[G₀W₀@r2SCAN] delafossite CuAlO2 (space group R-3m), on the r2SCAN structure: calculated band gap E_g = 3.41 eV
[HSE06] NaFeVS3 (space group No. 11): calculated band gap E_g = 1.63 eV
[G₀W₀@r2SCAN] CoSb3 (space group Im-3), on the r2SCAN structure: calculated band gap E_g = 0.62 eV [experiment: band gap 0.03 eV (skutterudite, ultraviolet photoemission spectroscopy)]
[HSE06] RbTl2Cu2Br7 (space group No. 155): calculated band gap E_g = 1.35 eV
[GW (G₀W₀@HSE06)] CuHg2GaSe4 (space group I-42m): calculated band gap E_g = 0.65 eV
[HSE06] K2Ce2InS6 (space group No. 12): calculated band gap E_g = 1.48 eV
[r2SCAN] Sc2RhPuO8 (space group No. 65): calculated band gap E_g = 0.23 eV
[HSE06] Rb2Ce2HfS6 (space group C2/m): calculated band gap E_g = 2.80 eV
[GW (G₀W₀@HSE06)] GeSb2Te4 (space group No. 160): calculated band gap E_g = 0.45 eV
[GW (G₀W₀@r2SCAN)] Sr2CuGaO3S (space group No. 129): calculated band gap E_g = 2.47 eV [experiment: band gap 2.43 eV (powder, diffuse reflectance)]
[r2SCAN+rVV10] FeVSe3 (space group No. 4): calculated band gap E_g = 0.45 eV
[GW (G₀W₀@HSE06)] Ag3SbO4 (space group P4122): calculated band gap E_g = 1.75 eV